C4H6FN3Zn (I-42d): calculated and measured properties

Volume. Calculations give 9.55 Å³/atom with r2SCAN+rVV10. Experiment gives 9.76 Å³/atom (293 K, diffraction).